Calculated properties

With HSE06, we obtain for NaInGeO4 (Pnma) a mean atomic volume of 12.8 Å3/atom.
As measured, AlAs (F-43m) has a volume of 22.67 Å³/atom (diffraction). With r2SCAN+rVV10, we obtain for AlAs (aluminum arsenide) (Pbam) a mean atomic volume of 23.1 Å3/atom.
With r²SCAN, we obtain for Ca3Al2Sb4 (C2/c) a mean atomic volume of 29.8 Å3/atom.
Calculations on GdAu3O6 (P63/mmc) with r²SCAN yield a mean atomic volume of 15.6 Å3/atom.
With r2SCAN+U, we obtain for CsCuO(O2) (P21/c) a mean atomic volume of 19.5 Å3/atom.
With r²SCAN, we obtain for BePt4S5 (P42/m) a mean atomic volume of 18.1 Å3/atom.
With r²SCAN, we obtain for Ti2Ni2GeSi (P-4m2) a mean atomic volume of 14.5 Å3/atom.
With r²SCAN, we obtain for La2AlI3 (P-3m1) a mean atomic volume of 38.9 Å3/atom.